Calculated properties

| Formula | Space group | Case | Theory | Result | expt. |
|---|---|---|---|---|---|
| Ba2As | Fm-3m | neutral vacancy on the Ba sublattice, arsenic-rich, 24 atoms/cell | PBEsol | E_form -0.52 eV | - |
| YRhGe | Pnma | neutral Ge-on-Rh antisite, 24-atom simulation cell | SOGGA11 | mean density of states in a window of roughly ±0.4 eV centred on E_F 0.537 states/eV per atom | - |
| CuZnAs | P-3m1 | - | HSE06 | calculated band-gap energy 0.00 eV | - |
| PtGaS | P2_1 | - | PBEsol | lowest Γ-point phonon frequency excluding acoustic modes (imaginary reported as negative) 83.96 cm-1 | - |
| antiperovskite tetracobalt nitride | - | - | AM05 | mean density of states in a window of roughly ±0.4 eV centred on E_F 1.256 states/eV per atom; spin polarisation of the electronic states near the Fermi level -72.67 %; maximum atom-resolved spin moment 1.911 μ_B | Co4N (Pm-3m): ordered moment 1.48 μB (film, for Co, 300 K, XMCD) |
| TaFeGe | P-62m | (10-10) facet, 16.1 Å thick | PBEsol+DMFT | largest persistent d-electron local moment in the paramagnet 2.028 μ_B; instantaneous d-shell moment (maximum over sites) 2.412 μ_B | - |
| Zr5Pb3P | P6_3/mcm | neutral vacancy on the Zr sublattice (17-fold site), 36-atom simulation cell | r2SCAN+SOC | mean density of states in a window of roughly ±0.4 eV centred on E_F 0.551 states/eV per atom | - |
| ordered Sn0.25Si0.25Ge0.5 | P-4m2 | Al-on-Si substitution (site 1 of 2), 1 of 8 replaced | HSE06 | calculated largest gap near E_F 0.471 eV; calculated highest occupied to lowest unoccupied eigenvalue gap 0.000 eV | - |